DFT results

Crystal; Symmetry; Method; Remark; Result; expt.
Ba3Al2N4; Pnna; HSE06 with spin-orbit coupling; -; "excess of the least direct gap over the band gap by HSE06 with spin-orbit coupling 0.09 eV; narrowing of HSE06's band gap by spin-orbit coupling 0.00 eV"; -
ZnBeSe2; I-42d; HSE; -; energy of formation -0.89 eV per atom; -
RbSmGeSe4; P2_12_12_1; DD-r2SCANH; 4f levels left out; theoretical band gap 2.96 eV; band gap 2.2 eV
KTaOCl4; C2; HSE06+D3; -; "theoretical least direct gap 4.31 eV; theoretical band gap with spin-orbit coupling 4.20 eV; density 3.89 g/cm³; energy above competing phases 1 meV/atom"; -
Zr2NiAl8; P4/mmm; r²SCAN; -; "density 4.20 g/cm³; energy above competing phases 19 meV/atom; cohesive energy 4.58 eV/atom; states at Fermi level 0.38 per eV per atom"; -
K3LiPtO4; C2/c; HSE; the magnetic order is undecided; "largest atomic moment 0.73 μB; magnetisation 0.00 T; lead of parallel spins over the best other order -1 meV per magnetic atom"; -
SrAc5Se8; I-4; r2SCAN+rVV10; -; energy of formation -2.36 eV per atom; -
Mg2HgTe3; I-4m2; r²SCAN; -; net moment 0.00 μB per atom; -